DFT results

## Rb<sub>2</sub>AgCuF<sub>6</sub> [No. 139]
r2SCAN results
calculated E<sub>gap</sub>: 0.44 eV

## K<sub>2</sub>MnIrO<sub>6</sub> [No. 146]
r2SCAN results
maximum on-site magnetic moment: 2.42 μB
magnetisation μ<sub>0M</sub>: 0.00 T

## MnI<sub>2</sub>Cl<sub>4</sub> [No. 82]
r2SCAN+U results
ρ: 1.87 g/cm³
energy relative to the most stable decomposition products: 105 meV atom⁻¹

## V<sub>2</sub>Pt<sub>3</sub> [No. 63]
r2SCAN+D4 results
ρ: 15.92 g/cm³

## LiCu2AsSe4 [I-4]
HSE06 results
calculated E<sub>gap</sub>: 0.59 eV

## Ba<sub>2</sub>Zr<sub>2</sub>Fe<sub>2</sub>As<sub>4</sub>O [No. 139]
r2SCAN results
magnetic moment per atom: 0.00 μB per atom

## NiCrO<sub>3</sub> [No. 161]
r2SCAN+U results
ρ: 5.58 g/cm³
energy relative to the most stable decomposition products: 55 meV atom⁻¹
electronic density of states at the Fermi level N(E<sub>F</sub>): 0.19 per eV per atom

## Cr<sub>2</sub>SiO<sub>4</sub> [No. 141]
r2SCAN+rVV10 results
maximum on-site magnetic moment: 2.82 μB
magnetisation μ<sub>0M</sub>: 0.00 T
energy of the lowest non-ferromagnetic order relative to the ferromagnetic state: -309 meV per magnetic atom

## Ba<sub>2</sub>LaNbO<sub>6</sub> [No. 87]
r2SCAN results
magnetic moment per atom: 0.00 μB per atom

## LiCoFe<sub>4</sub>O<sub>8</sub> [No. 160]
r2SCAN+U results
maximum on-site magnetic moment: 3.94 μB
magnetisation μ<sub>0M</sub>: 0.49 T
energy of the lowest non-ferromagnetic order relative to the ferromagnetic state: -261 meV per magnetic atom

## RbMgVO4 [P63]
HSE06 results
calculated E<sub>gap</sub>: 5.48 eV

## TiVH [No. 129]
r2SCAN results
mean atomic volume: 11.0 Å3/atom

## Mg<sub>2</sub>Si [No. 36]
PBE results
mean atomic volume: 20.1 Å3/atom
observed: Mg2Si (Fm-3m): volume = 21.22 Å³/atom (diffraction)

## Pu<sub>3</sub>Ru<sub>2</sub>In [No. 123]
PBE results
maximum on-site magnetic moment: 5.28 μB
magnetisation μ<sub>0M</sub>: 1.28 T
magnitude of the spin polarisation of the Fermi-level density of states: 82 %
energy of the lowest non-ferromagnetic order relative to the ferromagnetic state: 0.0 meV per magnetic atom

## CaZnSbF [No. 129]
PBE results
magnetic moment per atom: 0.00 μB per atom

## NaHI2 [R-3m]
PBE results
mean atomic volume: 37.5 Å3/atom

## KMgH<sub>9</sub>C<sub>2</sub>O<sub>10</sub> [No. 2]
PBE0 results
calculated E<sub>gap</sub>: 7.56 eV

## SrTa2O6 [P-31m]
PBE results
formation energy from the elements: -3.01 eV/atom

## Fe<sub>2</sub>OF<sub>4</sub> [No. 46]
r2SCAN+U results
ρ: 3.46 g/cm³
energy relative to the most stable decomposition products: 111 meV atom⁻¹

## WBO<sub>4</sub> [No. 141]
r2SCAN results
calculated E<sub>g</sub> (direct): 1.19 eV

## Ti<sub>3</sub>Fe<sub>9</sub>Si<sub>4</sub> [No. 123]
r2SCAN results
formation energy from the elements: -0.41 eV/atom

## Co<sub>4</sub>Ni [No. 166]
r2SCAN results
maximum on-site magnetic moment: 2.08 μB
magnetisation μ<sub>0M</sub>: 1.81 T
magnitude of the spin polarisation of the Fermi-level density of states: 70 %
energy of the lowest non-ferromagnetic order relative to the ferromagnetic state: 117 meV per magnetic atom
observed: Ni0.2Co0.8 (alloy, hcp, P63/mmc): saturation magnetisation = 1.635 T

## InAl3P4 [P-43m]
HSEsol results
calculated E<sub>g</sub> (direct): 2.29 eV
ρ: 3.11 g/cm³
energy relative to the most stable decomposition products: 10 meV atom⁻¹

## K<sub>2</sub>TiBr<sub>6</sub> [No. 14]
r2SCAN+rVV10 results
formation energy from the elements: -1.67 eV/atom
observed: K2TiBr6 (phase not stated): formation enthalpy = -1493 kJ/mol

## Rb2HfF6 [Cmcm]
r2SCAN results
magnetic moment per atom: 0.00 μB per atom

## CaCu [No. 11]
r2SCAN results
formation energy from the elements: -0.11 eV/atom

## KAuS [No. 63]
HSEsol results
mean atomic volume: 27.1 Å3/atom
observed: volume = 26.89 Å³/atom (diffraction)

## NbIBr3 [C2]
HSE06 results
calculated E<sub>gap</sub>: 1.24 eV

## hexagonal FeInO<sub>3</sub>
r2SCAN results
calculated E<sub>gap</sub>: 1.33 eV

## Sm2Ni3Ge [R-3m]
PBE results
remark: 4f moments left out
magnetic moment per atom: 0.00 μB per atom

## LuPb<sub>2</sub> [No. 63]
r2SCAN results
formation energy from the elements: -0.35 eV/atom

## KCrF3 [I4/mcm]
PBE results
maximum on-site magnetic moment: 3.04 μB
magnetisation μ<sub>0M</sub>: 0.00 T
energy of the lowest non-ferromagnetic order relative to the ferromagnetic state: -11 meV per magnetic atom
observed: KCrF3 (monoclinic perovskite (I112/m), C2/m): ordered moment = 3.34 μB (for Cr, 10 K, neutron powder diffraction)